Calculated properties

When rhombohedral Cr1 Mo1 O3 [R-3, no. 148] (at a temperature of 300 K) is calculated with r2SCAN+U, the lattice thermal conductivity κ_L in the a direction is 32 W m⁻¹ K⁻¹, the κ_lat (b axis) is 32 W m⁻¹ K⁻¹ and the LTC along the c-axis is 40 W m⁻¹ K⁻¹. When Ti3O [P-31c] (at 600 K) is calculated with DFT-r2SCAN (remark: metallic, and in good metals electrons carry most of the heat; by PBEsol, their part is 5.8 W/(m K) at 300 K; the lattice part leaves out scattering by electrons, so may be too high), the lattice thermal conductivity κ_L in the a direction is 7.5 W m⁻¹ K⁻¹, the κ_lat (b axis) is 7.5 W m⁻¹ K⁻¹ and the LTC along the c-axis is 10 W m⁻¹ K⁻¹. When spinel CdIn2S4 (at a temperature of 300 K) is calculated with DFT-r2SCAN, the κ_ph is 5.8 W m⁻¹ K⁻¹, the κ_L (isotopically pure) is 5.9 W m⁻¹ K⁻¹, the lattice thermal conductivity at a grain size of 100 nm is 2.5 W m⁻¹ K⁻¹, the lattice thermal diffusivity (D_lat) is 3.6 mm²/s, the C_V/V is 1.64 MJ/(m³ K) and the heat-capacity-weighted anharmonic phonon linewidth as a percentage of frequency is 2.4. When CaCrP2O7 [P-1] (at 300 K) is calculated with r2SCAN+U, the lattice thermal conductivity κ_L in the a direction is 2.3 W m⁻¹ K⁻¹, the κ_lat (b axis) is 3.1 W m⁻¹ K⁻¹ and the LTC along the c-axis is 1.6 W m⁻¹ K⁻¹. We ran DFT-r2SCAN on K3B6O10Br [R3m] (at 600 K) and found that its lattice thermal conductivity κ_L in the a direction is 1.6 W m⁻¹ K⁻¹, its κ_lat (b axis) is 1.6 W m⁻¹ K⁻¹ and its LTC along the c-axis is 1.4 W m⁻¹ K⁻¹. We ran DFT-r2SCAN on PdSO4 [P42/m] (at 600 K) and found that its κ_ph is 6.2 W m⁻¹ K⁻¹, its κ_L (isotopically pure) is 6.3 W m⁻¹ K⁻¹, its lattice thermal conductivity at a grain size of 100 nm is 4.8 W m⁻¹ K⁻¹, its lattice thermal diffusivity (D_lat) is 2.4 mm²/s, its C_V/V is 2.59 MJ/(m³ K) and its heat-capacity-weighted anharmonic phonon linewidth as a percentage of frequency is 2.5. When LiCaGaN2 [P21/c] (at 600 K) is calculated with DFT-r2SCAN, the κ_ph is 3.9 W m⁻¹ K⁻¹, the κ_L (isotopically pure) is 3.9 W m⁻¹ K⁻¹, the lattice thermal conductivity at a grain size of 100 nm is 3.0 W m⁻¹ K⁻¹, the lattice thermal diffusivity (D_lat) is 1.2 mm²/s, the C_V/V is 3.29 MJ/(m³ K) and the heat-capacity-weighted anharmonic phonon linewidth as a percentage of frequency is 4.0. In the lab, O2 V1 (P21/c) shows a thermal conductivity of 3.5 W/(m K) (polycrystal, 99% dense, 295 K, laser flash). We ran r2SCAN+U on monoclinic O2 V1 [C2/c, no. 15] (at a temperature of 300 K) and found that its κ_ph is 15 W m⁻¹ K⁻¹, its κ_L (isotopically pure) is 15 W m⁻¹ K⁻¹, its lattice thermal conductivity at a grain size of 100 nm is 9.5 W m⁻¹ K⁻¹, its lattice thermal diffusivity (D_lat) is 5.9 mm²/s, its C_V/V is 2.53 MJ/(m³ K) and its heat-capacity-weighted anharmonic phonon linewidth as a percentage of frequency is 1.0. We ran r2SCAN+U on orthorhombic Ni1 O4 Pt1 [Cmmm, no. 65] (at a temperature of 300 K) and found that its lattice thermal conductivity κ_L in the a direction is 35 W m⁻¹ K⁻¹, its κ_lat (b axis) is 18 W m⁻¹ K⁻¹ and its LTC along the c-axis is 94 W m⁻¹ K⁻¹. When monoclinic Cu1 O4 U1 [P2_1/c, no. 14] (at a temperature of 600 K) is calculated with DFT-r2SCAN, the κ_ph is 3.9 W m⁻¹ K⁻¹, the κ_L (isotopically pure) is 3.9 W m⁻¹ K⁻¹, the lattice thermal conductivity at a grain size of 100 nm is 3.1 W m⁻¹ K⁻¹, the lattice thermal diffusivity (D_lat) is 1.3 mm²/s, the C_V/V is 2.97 MJ/(m³ K) and the heat-capacity-weighted anharmonic phonon linewidth as a percentage of frequency is 4.1. When Mg2ZnMnO4 [I-42m] (at 300 K) is calculated with r2SCAN+U, the κ_ph is 38 W m⁻¹ K⁻¹, the κ_L (isotopically pure) is 40 W m⁻¹ K⁻¹, the lattice thermal conductivity at a grain size of 100 nm is 20 W m⁻¹ K⁻¹, the lattice thermal diffusivity (D_lat) is 14 mm²/s, the C_V/V is 2.61 MJ/(m³ K) and the heat-capacity-weighted anharmonic phonon linewidth as a percentage of frequency is 0.78. We ran DFT-r2SCAN on rhombohedral Al1 Ga1 O3 [R32, no. 155] (at a temperature of 300 K) and found that its lattice thermal conductivity κ_L in the a direction is 14 W m⁻¹ K⁻¹, its κ_lat (b axis) is 14 W m⁻¹ K⁻¹ and its LTC along the c-axis is 16 W m⁻¹ K⁻¹.